{"formula": "(11-20)-oriented Ni2TiSrSb2 surface", "sg": "R3m", "case": "6.5 Å slab", "xc": "DFT (LDA)", "ionization potential [eV]": 3.69}
{"formula": "CdTe", "case": "(10-10) film, slab thickness of about 12 Å", "xc": "DFT-PBEsol", "ionization potential [eV]": 5.38}
{"formula": "(1 0 0)-oriented AlSc2N3 surface", "sg": "C2/m", "case": "9.2 Å slab", "xc": "DFT-PBEsol", "ionization potential [eV]": 4.09}
{"formula": "Ge3Si", "sg": "P63mc", "case": "(10-10) surface, 3.4 Å film, hydrogen-capped", "xc": "HSE06@PBE", "ionization potential [eV]": 5.27}
{"formula": "Bi2SSeTe", "sg": "R3m", "case": "sheet, 2 layers", "xc": "DFT (LDA)", "remark": "doubtful", "ionization potential [eV]": 5.90}
{"formula": "(0 1 0)-oriented TiGeO4 surface", "sg": "Cmmm", "case": "9.8 Å slab", "xc": "DFT-PBE", "ionization potential [eV]": 7.44}
{"formula": "AsSbSTe2", "sg": "R3m", "case": "sheet, layer count 2", "xc": "PBE0@PBE", "ionization potential [eV]": 5.13}
{"formula": "Hf3S4Se2", "sg": "C2/m", "case": "sheet, thickness 1 layer", "xc": "rev-vdW-DF2", "ionization potential [eV]": 6.14}
{"formula": "SnPb3O4", "sg": "I4mm", "case": "sheet, 2 layers", "xc": "HSE03", "remark": "doubtful", "ionization potential [eV]": 5.15}
{"formula": "(1 0 0)-oriented HfSiO4 surface", "sg": "Pmn2_1", "case": "8.9 Å slab", "xc": "HSE06@PBE", "ionization potential [eV]": 7.04}
{"formula": "(11-20)-oriented In3As2Sb surface", "sg": "P3m1", "case": "8.8 Å slab", "xc": "DFT-PBEsol", "ionization potential [eV]": 4.79}
{"formula": "(11-20)-oriented wurtzite AlP surface", "case": "7.8 Å slab", "xc": "DFT-PBE", "ionization potential [eV]": 5.87}
{"formula": "Ga3Al2P5", "sg": "Cm", "case": "(010) surface, 7.7 Å film", "xc": "HSE06@PBE", "ionization potential [eV]": 6.00}
{"formula": "(11-20)-oriented ferroelectric NbLiO3 surface", "case": "7.7 Å slab", "xc": "DFT-PBE", "ionization potential [eV]": 7.26}
{"formula": "SnZrS4", "sg": "P2/m", "case": "sheet, layer count 2", "xc": "r2SCAN+D3(BJ)", "ionization potential [eV]": 6.92}
{"formula": "(1 1 0)-oriented rock-salt RbH surface", "sg": "Fm-3m", "case": "12.6 Å slab", "xc": "TPSS", "ionization potential [eV]": 3.27}
{"formula": "MoS2", "case": "neutral Mo-on-S antisite defect (Mo_S) in a sheet, 36-atom simulation cell", "xc": "AM05", "remark": "doubtful", "ionization potential [eV]": 4.56}
{"formula": "(1 0 0)-oriented β-MgAgSb surface", "case": "4.5 Å slab", "xc": "PBE+D3", "ionization potential [eV]": 3.66}
{"formula": "KO3Br", "case": "(11-20) film, thickness of about 12 Å, with substitution of the outermost O by Se", "xc": "PBE0@PBE", "ionization potential [eV]": 6.95}
{"formula": "(11-20)-oriented rhombohedral GeTe surface", "case": "4.2 Å slab", "xc": "DFT-PBE", "ionization potential [eV]": 4.60}
{"formula": "GeBi2S2Te2", "case": "sheet", "xc": "DFT-PBEsol", "remark": "doubtful", "ionization potential [eV]": 5.25}
{"formula": "karrooite (Ti2MgO5)", "case": "(0 0 1) face, 4.9 Å slab", "xc": "DFT (LDA)", "ionization potential [eV]": 6.22}
{"formula": "ScGaN2", "sg": "R-3m", "case": "(10-10) surface, 5.4 Å film", "xc": "DFT-PBEsol", "remark": "doubtful: the cells may differ in a second way, such as a distortion that only some of them made, so their differences needn't come from the stated change", "ionization potential [eV]": 3.68}
{"formula": "MoTe4Br", "sg": "P-1", "case": "sheet, layer count 2", "xc": "DFT (LDA)", "ionization potential [eV]": 5.06}
{"formula": "(1 1 0)-oriented BiIn surface", "sg": "F-43m", "case": "11.8 Å slab", "xc": "DFT (LDA)", "ionization potential [eV]": 4.34}
{"formula": "(11-20)-oriented wurtzite CdS surface", "sg": "P6_3mc", "case": "6.2 Å slab", "xc": "DFT-PBEsol", "ionization potential [eV]": 6.08, "experiment": "CdS (P63mc): ionisation energy 7.26 eV (photoemission)"}
{"formula": "Ge4H", "case": "sheet, with Cl for the outermost H", "xc": "DFT-PBEsol", "ionization potential [eV]": 5.87}
{"formula": "tolbachite (CuCl2)", "sg": "C2/m", "case": "sheet, 2 layers", "xc": "PBEsol+D3", "ionization potential [eV]": 6.34}
{"formula": "BiNaS2", "case": "(11-20) film, t_film ≈ 8 Å, surface ∥ parent {110}_cubic, outermost Bi → Y", "xc": "DFT-PBEsol", "ionization potential [eV]": 5.06}
{"formula": "ZrSnSe4", "sg": "Imma", "case": "(110) surface, 5.4 Å film", "xc": "RPBE", "ionization potential [eV]": 5.37}
{"formula": "CdCl2", "sg": "R-3m", "case": "sheet, layer count 3", "xc": "PBE+D3(BJ)", "ionization potential [eV]": 7.96}
{"formula": "InGaN2", "sg": "Pmn21", "case": "(100) surface, 5.0 Å film", "xc": "DFT-PBEsol", "ionization potential [eV]": 5.36}